DFT results

Compound  Symmetry  Case  Method  Remark  Result  lab value
trigonal PbZn5S6  P3m1  -  PBE+D3  -  effective mass of electrons 0.91 m_0  -
MoSeTe  R3m  -  r²SCAN+rVV10  -  effective mass of electrons 0.60 m_0  -
tetragonal Ba2AlTaSe6  P4/mmm  pressurized to 1 GPa  PBE  -  calculated band-gap energy 0.0 eV  -
cubic Na2VNbO6  Fm-3m  -  B3LYP  -  calculated direct band gap 2.122 eV  -
Ta2O5  Cmmm  +4.5% biaxial strain in the (001) plane  RPBE  -  calculated direct band gap 2.723 eV  unstrained Ta2O5 (Amm2): band gap 4.0 eV (powder, diffuse reflectance)
tetragonal CuTlO2  P4/mmm  under a pressure of 12 GPa, starting symmetry P4mm  PBE+D4+U  doubtful: it includes the strain energy of another functional's geometry  enthalpy difference with respect to the P4/mmm structure -1.13 meV/atom  -
monoclinic Cu2MnF8  P21/c  -  r2SCAN  -  net magnetization 0.5 Bohr magnetons per atom  -
trigonal ordered Sn0.5Si0.5C  P3m1  -  PBE  -  B0 152 GPa  -
orthorhombic ordered RbSnCl1.5I1.5  Pmmm  -  PBE  -  distance from rubidium to the furthest atom in its first coordination sphere 4.976 angstrom  -
Bi4Sb2Te9  C2/m  -4.5% uniaxial strain along [010]  SevenNet-0+D3(BJ) (machine-learned potential)  -  average volume per atom 32 Å^3/atom  -
WReP4  Cm  -  MACE-MPA-0 (machine-learned potential)  -  average volume per atom 14 Å^3/atom  -
monoclinic ordered Cd0.5Hg0.5S0.25Te0.75  Pm  (100)-plane biaxial strain: +2.4%  PBEsol  -  cell length a 6.092 angstrom; cell length b 4.603 angstrom; length of lattice vector c 9.236 angstrom; crystal density 6.673 g cm⁻³; mean nearest-neighbour distance 2.692 angstrom; d_min(Hg–first shell) 2.575 angstrom  -
orthorhombic Ti2TaWAl8  Imm2  under uniaxial strain of +1.5% in the [100] direction, other dimensions fixed  PET-OMat-S (machine-learned potential)  -  energy relative to the unstrained structure 1.832 meV/atom; tension-positive uniaxial stress 2.459 GPa  -
monoclinic CdHg5S6  Pm  (001) biaxial strain, ε∥ = -2.25%, ε⊥ = 0  PBEsol  doubtful: it includes the strain energy of another functional's geometry  energy relative to the unstrained structure -4.554 meV/atom  -
rhombohedral KYS2  R-3m  (0001)-plane biaxial strain: +1.5%  PBE  -  frequency of the lowest Γ-point optical mode (negative values denote imaginary frequencies) 96.95 cm^-1; mean high-frequency relative permittivity 4.735; zero-frequency electronic refractive index (directional average) 2.176; Δn (ne − no) -0.292  -
orthorhombic RuNiGeSi  Pmn21  -  LDA  -  crystal density 8.297 g cm⁻³; mean nearest-neighbour distance 2.357 angstrom; cell length a 3.059 angstrom; cell length b 5.500 angstrom; length of lattice vector c 6.196 angstrom; ⟨d⟩ from the Ru site to its 10 NNs 2.594 angstrom  -
tetragonal MnFePt3Ni3  P4mm  -  rSCAN  -  net magnetization 1.3 Bohr magnetons per atom  -
MgZn3O4  Amm2  -  PET-OMat-S (machine-learned potential)  -  average volume per atom 12 Å^3/atom  -
MoN  P63/mmc  +3% biaxial strain in the (0001) plane  r2SCAN  -  near-Fermi-level density of states (DOS, window half-width ≈ 0.2 eV) 0.411 states/eV per atom  -
orthorhombic ZrTa  Cmmm  -  PET-OMAD-S (machine-learned potential)  -  B0 125 GPa  -
GeSi7  P-4m2  -1% biaxial strain in the (001) plane  PBE  -  cell length a 3.858 angstrom; length of lattice vector c 11.09 angstrom; crystal density 2.709 g cm⁻³; mean nearest-neighbour distance 2.370 angstrom; d_min(Si–first shell) 2.363 angstrom; distance from silicon to the furthest atom in its first coordination sphere 2.404 angstrom  -
orthorhombic ordered Hf0.5Ti0.5OS  Cmmm  -  PBEsol  -  average volume per atom 15 Å^3/atom  -
fcc Ag  -  -  PBE  -  mean Fermi velocity ⟨vF⟩ 13.90 10⁵ m/s; arithmetic mean of the Voigt and Reuss shear moduli 27.85 GPa; Young's modulus (Voigt–Reuss–Hill average) 75.82 GPa; stiffness matrix element C11 111.2 GPa; stiffness matrix element C12 81.13 GPa; stiffness matrix element C44 42.03 GPa  shear modulus 28 GPa (single crystal), Young's modulus 75 GPa (fcc), C11 119.9 GPa (single crystal, 293 K, isothermal), C12 89.7 GPa (fcc, single crystal, 298 K), C44 46.1 GPa (fcc, 298 K)
orthorhombic MnZnO2  Pmc21  -  PBE  -  calculated band-gap energy 0.0 eV  -